CdHgZn$_2$S$_4$ in C2 by N12 → volume per atom 22 Å³ per atom
Li$_2$AgF$_3$ in P$\bar{3}$m1 by LDA → volume per atom 9 Å³ per atom
Y2H2BrI3 in P-3m1, P-3m1 order with 20% unlike pairs by rev-vdW-DF2 → volume per atom 25 Å³ per atom
Sc$_4$MnPd$_2$Zn in R$\bar{3}$m by r2SCAN → volume per atom 17 Å³ per atom
C$_{16}$H$_{11}$N$_3$ in P$\bar{1}$, external pressure of 2 GPa by rVV10 → volume per atom 9 Å³ per atom; vs measured: C16H11N3 (P-1) at ambient pressure: volume 9.89 Å³/atom (293 K, diffraction)
NbPt in R$\bar{3}$m by PBEsol → volume per atom 16 Å³ per atom
Ge5Si8C in R3m, -2% biaxial strain in the (0001) plane by MACE-MPA-0 (machine-learned potential) → volume per atom 19 Å³ per atom
Sc$_3$Au$_2$Ga$_4$ in C2/m by PBEsol+D3(BJ)-ATM → volume per atom 17 Å³ per atom
Y$_3$ScO$_6$ in R$\bar{3}$, ε_[0001] = +4.5%, uniaxial by PBEsol → volume per atom 14 Å³ per atom
hcp Cu by GFN1-xTB (tight binding) → volume per atom 14 Å³ per atom; vs measured: Cu (Fm-3m): volume 11.49 Å³/atom (180 K, diffraction)
monoclinic NiCo$_2$Se$_4$ by r2SCAN → volume per atom 16 Å³ per atom
Zr3IrCoNiAl3 in P-6 by SevenNet-0 (machine-learned potential) → volume per atom 17 Å³ per atom
FePd$_3$Au in Cmcm by r2SCAN → volume per atom 15 Å³ per atom
Hg3SnSe2Te2 in P4mm by PET-OMat-S (machine-learned potential) (remark: doubtful: it relaxed to a cell whose proportions differ from the given one's by over 8%) → volume per atom 29 Å³ per atom
LuAlH$_4$F$_2$ in I4/mmm by SevenNet-l3i5 (machine-learned potential) → volume per atom 14 Å³ per atom
Cu$_6$MoO$_8$ in Pm$\bar{3}$ by SevenNet-0 (machine-learned potential) → volume per atom 11 Å³ per atom